Crystal  Symmetry  System  Method  Remark  Result  measured
monoclinic CdGe2O6Zn  C2/c, monoclinic  (001)-oriented surface, 10.6-Å-thick slab  BEEF-vdW  -  ionization energy 7.07 eV  -
monoclinic sodium manganese silicate (Na2MnSiO4)  Pc, monoclinic  neutral Mn_i, supercell of 32 atoms  DD-r²SCANH  doubtful  theoretical width of the largest electronic gap close to EF 2.090 eV  -
V  -  (0001) film, about 11 Å thick  vdW-DF2  -  work function 3.55 eV  -
cubic Zr-Mn-Zn compound ZrMnZn4  F-43m, cubic  neutral Mn_Zn, supercell of 24 atoms  r2SCAN  -  average DOS within approximately ±0.4 eV of the Fermi level 0.506 states/eV per atom; electron spin polarization in an energy window around EF -59.25 %; total spin moment per cell 9.285 μB; largest single-site spin moment (m_max) 3.582 μB  -
tetragonal Pd-Ag-Sn compound PdAgSn4  P4/mmm, tetragonal  Pb_Sn, 1 out of 16  SG4  doubtful: it includes the strain energy of another functional's geometry  substitution energy 0.39 eV  -
MgHfPtPd  F-43m  neutral Pt-on-Hf antisite, 32-atom cell  mBEEF  -  average DOS within approximately ±0.4 eV of the Fermi level 0.493 states/eV per atom  -
RuCo4Rh4  Cm  -  MACE-MPA-0 (machine-learned potential)  -  G_VRH 122.1 GPa; Young's modulus (Voigt–Reuss–Hill average) 312.4 GPa; highest Γ-point phonon frequency of the simulation cell 212.7 cm⁻¹; mixing energy relative to RuRh8 and RuCo8 in the I4/mmm structure 51.12 meV/atom; ν_VRH 0.279; longitudinal acoustic velocity (polycrystalline average) 6.115 km/s  -
InAu2Sb  P4/mmm  (110) surface, 5.6 Å film  HISS  doubtful: it includes the strain energy of another functional's geometry  specific surface energy 0.43 J/m^2  -
Ta-W-Zn compound Ta5W4Zn  -  (101)-oriented slab, approx. thickness: 13 Å, orientation: {510} (parent cubic basis)  r2SCAN  -  work function 3.95 eV  -
tetragonal Ba3In2O5Se  P4/mmm, tetragonal  P_Se, 1 out of 4  HSE06  -  theoretical width of the largest electronic gap close to EF 0.522 eV; theoretical E_gap (HOMO-LUMO) 0.000 eV; total spin moment per cell 1 μB; largest single-site spin moment (m_max) 0.751 μB  -
trigonal Co-Ga-Al compound CoGa2Al6  P31m, trigonal  neutral v_Ga, supercell of 54 atoms  HSE06  -  average DOS within approximately ±0.4 eV of the Fermi level 0.274 states/eV per atom  -
tetragonal Sr-Rh-Pt-Ga compound Sr2Rh3PtGa4  P-4m2, tetragonal  neutral v_Ga (site 2 of 3), 30-atom host supercell, chemical potentials taken from the elemental phases  PET-OMat-S (machine-learned potential)  -  E_form 1.98 eV  -
tetragonal Mn2Ge (manganese germanide)  I4/mmm, tetragonal  (001)-oriented surface, 6.1-Å-thick slab  PBEsol  -  total magnetic moment per atom 1.10 μB per atom  -
monoclinic Ca3Ag2Ge4 (calcium silver germanide)  C2/m, monoclinic  (010)-oriented surface, 6.5-Å-thick slab  PBEsol  -  specific surface energy 0.94 J/m^2  -
rhombohedral IrPtTe6 (iridium platinum telluride)  R-3, rhombohedral  (11-20)-oriented surface, 13.1-Å-thick slab  PBEsol  -  average DOS within approximately ±0.2 eV of the Fermi level 0.498 states/eV per atom  -
hexagonal TiMo3N4 (titanium molybdenum nitride)  P6_3/mmc, hexagonal  C_N (next to 6 Mo), 12.5% C-doped  WC  -  average DOS within approximately ±0.4 eV of the Fermi level 0.418 states/eV per atom  -
rhombohedral silver indium selenide (AgInSe2)  R-3m, rhombohedral  Sn_In, 1 out of 7  r2SCAN  -  average DOS within approximately ±0.4 eV of the Fermi level 0.185 states/eV per atom  -
monoclinic Mg2SnZnO4 (magnesium tin zinc oxide)  Pm, monoclinic  Al_Sn, 1 out of 4  MACE-MPA-0 (machine-learned potential)  -  substitution energy -4.28 eV  -
cubic Hf-Au-Al compound Hf3Au2Al  Fd-3m, cubic  Cu_Au, 1 out of 8  r²SCAN+D3(BJ)  -  substitution energy 0.54 eV  -
chalcopyrite-type CuN2P  -  Nb_Cu, 1 out of 10  LDA  -  total spin moment per cell 3.925 μB; largest single-site spin moment (m_max) 2.192 μB  -
tetragonal Ca-In compound Ca9In4  I4/m, tetragonal  (101)-oriented surface, 14.7-Å-thick slab  HSE06  -  theoretical band gap 0.00 eV  -
monoclinic HfPtSe2Te2  Cm, monoclinic  nanosheet, thickness 1 layer  LDA  doubtful  ionization energy 5.05 eV  -
orthorhombic Ti-Sn compound TiSn2  Fddd, orthorhombic  (010)-oriented surface, 4.8-Å-thick slab  r2SCAN  -  work function 3.86 eV  -
orthorhombic ReSSe3W  Pmn2_1, orthorhombic  nanosheet, thickness 1 layer  HSE06+D3(BJ)  doubtful: the cells may differ in a second way, such as a distortion that only some of them made, so their differences needn't come from the stated change  average DOS within approximately ±0.2 eV of the Fermi level 0.361 states/eV per atom  -
cubic Ba-Cd compound BaCd  Pm-3m, cubic  (110)-oriented surface, 14.7-Å-thick slab  HSE06  -  average DOS within approximately ±0.2 eV of the Fermi level 0.650 states/eV per atom  -
monoclinic SSiTe  P2_1/c, monoclinic  -  LDA  -  formation energy per atom -0.34 eV/atom  -
orthorhombic Ti3GaO (titanium gallium oxide)  Cmcm, orthorhombic  (110)-oriented surface, 8.9-Å-thick slab  PBEsol  -  average DOS within approximately ±0.2 eV of the Fermi level 1.024 states/eV per atom  -
TaP  I41md  -  r2SCAN  -  unit-cell edge length a 3.322 Å; lattice parameter c 11.41 Å  a = 3.32, c = 11.34 Å (body-centred tetragonal, non-centrosymmetric, single crystal, 300 K, x-ray diffraction)
hexagonal TiNb2N3 (titanium niobium nitride)  P-6m2, hexagonal  (11-20)-oriented surface, 5.8-Å-thick slab  HSE06  -  work function 4.01 eV  -
tetragonal Co-Au compound CoAu8  I4/mmm, tetragonal  -  EAM (force field)  not the ground state  G_VRH 33.30 GPa; Young's modulus (Voigt–Reuss–Hill average) 93.89 GPa; elastic stiffness coefficient c11 228.1 GPa; elastic stiffness coefficient c12 130.5 GPa; elastic stiffness coefficient c13 161.8 GPa; elastic stiffness coefficient c33 198.8 GPa  -
MoS4Te4W3  -  Se_S (site 2 of 2) in a sheet, 1 out of 12  r2SCAN  -  E_vac − E_CBM 3.86 eV  -
PbGeAs4Te8  Cm  -  PET-OMat-S (machine-learned potential)  doubtful: it includes the strain energy of another functional's geometry  mixing energy relative to GeAs2Te4 and PbAs2Te4 in the R3m structure -4.550 meV/atom  -